LiNbCoAl (F-43m), -0.8% uniaxial strain along [110]
functional: DFT-r2SCAN
V/N: 13 Å³ per atom

hexagonal Ag$_{3}$Ni$_{2}$Y$_{3}$ (P$\bar{6}$2m)
functional: MACE-MPA-0 (machine-learned potential)
V/N: 21 Å³ per atom

hexagonal CrV$_{2}$N (P6$_{3}$/mmc)
functional: DFT-r2SCAN
remark: doubtful: a missing or small moment may come from starting with too little spin, or none
V/N: 11 Å³ per atom

AgCu (P4/mmm), -2.25% uniaxial strain along [110]
functional: PET-OMat-S (machine-learned potential)
V/N: 15 Å³ per atom

hexagonal AsSb (P6$_{3}$/mmc)
functional: r²SCAN+D3(BJ)
V/N: 24 Å³ per atom
experiment: AsSb (R-3m): volume = 25.35 Å³/atom (diffraction)

rhombohedral Sb$_{4}$S$_{3}$ (R$\bar{3}$m), -1% equibiaxial strain in (0001)
functional: r²SCAN+D3(BJ)
V/N: 26 Å³ per atom

tetragonal HgPbSe$_{2}$ (P4/mmm)
functional: DFT-PBEsol
V/N: 25 Å³ per atom

hexagonal Sc$_{5}$Ge$_{3}$ (P6$_{3}$/mcm), -1.5% equibiaxial strain in (0001)
functional: DFT-r2SCAN
V/N: 20 Å³ per atom